According to AFQMC on cohesion (with the RPA's size correction), Be2Ge2As3P (C2) has an AFQMC cohesive energy of 3.702 eV per atom and a correlation share of E_coh of 45 %.
According to r2SCAN meta-GGA, the Rb4As2S5(100) surface (Cc) has a surface energy of 0.2 J m-2.
At the derived from the RPA on the volume (on r²SCAN's orbitals) level, Th3TlC2 (P6_3/mmc) shows a RPA partial density of Th of 8.22 g cm⁻³.
According to r²SCAN+rVV10, the TlScSe2(0001) surface (R-3m) has a surface energy of 0.3 J m-2.
At the r2SCAN meta-GGA level, FeZn (P4/nmm) shows a crystal density of 7.87 g cm⁻³, an energy relative to the most stable decomposition products of 49 meV per atom, an atomisation energy per atom of 3.04 eV per atom and a DOS at the Fermi level of 0.46 per eV per atom.
According to HSE06 hybrid DFT, rocksalt KCl (Fm-3m) has a theoretical direct gap Eg^dir of 6.50 eV. Measurements on it find a band gap of 8.5 eV.
At the r²SCAN+rVV10 level, Bi4GeTe7 (P-3m1) shows a crystal density of 7.44 g cm⁻³, an energy relative to the most stable decomposition products of 11 meV per atom and an atomisation energy per atom of 2.87 eV per atom. As measured, Bi4GeTe7 (P-3m1) has a density of 7.638 g/cm³ (trigonal, calculated from lattice parameters).
At the r2SCAN meta-GGA level, the TmCoGa3(001) surface (Pnma) shows a work function φ of 3.2 eV.
According to r²SCAN+U, PtVO4 (I41md) has a B0 of 262 GPa.
At the r2SCAN meta-GGA level, GaRuO4 (P2_1/c) shows a magnetic moment of 0.0 μ_B/atom.
At the r²SCAN+U level, Ni7(PO4)6 (P-1) shows a cell volume per atom of 11 Å³ per atom.
According to HSE06 hybrid DFT, AgCuZnGeTe4 (I-4) has a theoretical direct gap Eg^dir of 1.01 eV.